Compound	Space group	System	Theory	Remark	Result	measured
MnZn	P4/mmm	-	r2SCAN	-	electronic density of states near the Fermi level (within about 0.2 eV) 0.448 states/eV per atom; mean Fermi speed 7.061 10⁵ m/s; near-E_F spin polarization -30.18 %; max. atomic spin moment m_s 3.830 Bohr magnetons	Mn0.50Zn0.50 (alloy, β1, CsCl type, Pm-3m): ordered moment 3.4 μB (for Mn, canted, total Mn moment, neutron diffraction)
V3Ga	P63/mmc	-	PBEsol	doubtful: the average over energy may be far from the value at the Fermi level itself, and can even change the other way	electronic density of states near the Fermi level (within about 0.2 eV) 1.633 states/eV per atom	-
GdGa2	P6/mmm	+3% [1-100] uniaxial strain	r2SCAN	-	electronic density of states near the Fermi level (within about 0.2 eV) 0.369 states/eV per atom; mean Fermi speed 6.321 10⁵ m/s; near-E_F spin polarization -7.58 %; max. atomic spin moment m_s 6.875 Bohr magnetons; strain energy 9.678 meV atom⁻¹; uniaxial stress σ (positive in tension) 4.867 GPa	-
BaSrPt2Zn3	Cm	-	HSE06	-	electronic density of states near the Fermi level (within about 0.2 eV) 0.362 states/eV per atom	-
V2NbGa2	P4/mbm	-	HSE12+SOC	-	electronic density of states near the Fermi level (within about 0.2 eV) 0.329 states/eV per atom	-
Heusler NbCo2Al	-	-	WC	-	electronic density of states near the Fermi level (within about 0.2 eV) 0.318 states/eV per atom; mean Fermi speed 3.331 10⁵ m/s; near-E_F spin polarization 67.75 %; max. atomic spin moment m_s 0.989 Bohr magnetons	ordered moment 0.67 μB (for Co)
Zr2Te	Cmcm	under biaxial strain of -3% in the (010) plane	r2SCAN+SOC	-	electronic density of states near the Fermi level (within about 0.2 eV) 0.565 states/eV per atom	-
AgSbTe2	Amm2	at the lattice parameters of AuSbTe2	r2SCAN	-	electronic density of states near the Fermi level (within about 0.2 eV) 0.399 states/eV per atom; mean Fermi speed 6.040 10⁵ m/s	-
VPtS2Te2	P2/m	-	r2SCAN+D3(BJ)	-	electronic density of states near the Fermi level (within about 0.2 eV) 0.388 states/eV per atom; near-E_F spin polarization 45.04 %; max. atomic spin moment m_s 1.669 Bohr magnetons	-
Ni3AgCu2Sb2	R3m	-	r2SCAN	-	electronic density of states near the Fermi level (within about 0.2 eV) 0.505 states/eV per atom	-
Hf2InP	P63/mmc	+1.5% biaxial strain parallel to (0001), zero out-of-plane strain	PBEsol	-	electronic density of states near the Fermi level (within about 0.2 eV) 0.308 states/eV per atom; strain energy 6.615 meV atom⁻¹; mean in-plane stress (negative in compression) 3.573 GPa	-
Co2Ag2Sn3	Amm2	-	HSE06	-	electronic density of states near the Fermi level (within about 0.2 eV) 0.291 states/eV per atom; near-E_F spin polarization 9.08 %; max. atomic spin moment m_s 1.907 Bohr magnetons	-
NiAl3	Pmmm	under biaxial strain of +1.6% in the (001) plane	PBEsol	-	electronic density of states near the Fermi level (within about 0.2 eV) 0.408 states/eV per atom; mean Fermi speed 7.536 10⁵ m/s; mean in-plane stress (negative in compression) 1.006 GPa	-
Ta3V2CN4	P3m1	-	PBEsol	-	electronic density of states near the Fermi level (within about 0.2 eV) 0.358 states/eV per atom	-
Pt3CuAl2	P3m1	at the lattice parameters of Ni3CuAl2	r2SCAN+rVV10	-	electronic density of states near the Fermi level (within about 0.2 eV) 0.420 states/eV per atom	-
MgNbFe2	Fm-3m	-	LDA	-	electronic density of states near the Fermi level (within about 0.2 eV) 1.073 states/eV per atom; mean Fermi speed 2.369 10⁵ m/s; near-E_F spin polarization -45.10 %; max. atomic spin moment m_s 0.322 Bohr magnetons	-
CoNi3Se2S2	Cmm2	-	PBEsol	-	electronic density of states near the Fermi level (within about 0.2 eV) 0.744 states/eV per atom; near-E_F spin polarization 27.77 %; max. atomic spin moment m_s 0.971 Bohr magnetons	-
TaCoGe2	P4/nmm	-	LDA	-	electronic density of states near the Fermi level (within about 0.2 eV) 0.504 states/eV per atom	-
Nb3Si2	P4/mbm	-	SCAN	doubtful: the average over energy may be far from the value at the Fermi level itself, and can even change the other way	electronic density of states near the Fermi level (within about 0.2 eV) 0.623 states/eV per atom	-
Lu3MoO	R-3c	-	r2SCAN	-	electronic density of states near the Fermi level (within about 0.2 eV) 0.476 states/eV per atom	-
Nb4Ta3Mo2	P-3m1	at a pressure of 6 GPa	r2SCAN	doubtful	electronic density of states near the Fermi level (within about 0.2 eV) 0.938 states/eV per atom	-
B20 PtAl	P213	-2.4% uniaxial strain along [001]	TASK	-	electronic density of states near the Fermi level (within about 0.2 eV) 0.164 states/eV per atom	-
NbNi2	Fd-3m	-	PBEsol	-	electronic density of states near the Fermi level (within about 0.2 eV) 1.680 states/eV per atom; modulus of rigidity (Hill average) 98.06 GPa; E_Hill 257.9 GPa; C11 333.8 GPa; C12 181.9 GPa; C44 116.3 GPa	-
TiNb4C4	I4/m	+2% [110] uniaxial strain	HLE17	-	electronic density of states near the Fermi level (within about 0.2 eV) 0.489 states/eV per atom	-